Simulation summary

[DFT-r2SCAN] Mo2GeB2 (space group Cmcm, orthorhombic): V/N = 12.1 A^3/atom
[HSE06+D3] beryllium bromide (space group Pmc21, orthorhombic): V/N = 23.5 A^3/atom [measured: BeBr2 (Ibam): volume = 26.77 Å³/atom (diffraction)]
[DFT-PBE] Nb3Co2Ni4Ga3 (space group P-3m1, trigonal): formation energy per atom = -0.32 eV per atom
[DFT-HSE06] KMnO2 (space group P21/m, monoclinic): theoretical band gap Eg = 4.03 eV
[r2SCAN+rVV10] KAgCoTe2 (space group Cccm, orthorhombic): theoretical band gap Eg = 0.55 eV
[r2SCAN+rVV10] Si2N2H3Cl13 (space group P1): V/N = 23.2 A^3/atom
[DFT-r2SCAN] VMo (space group Cmmm, orthorhombic): incompressibility = 235 GPa
[DFT-HSE06] CsLaMgF6 (space group F-43m, cubic): theoretical band gap Eg = 9.19 eV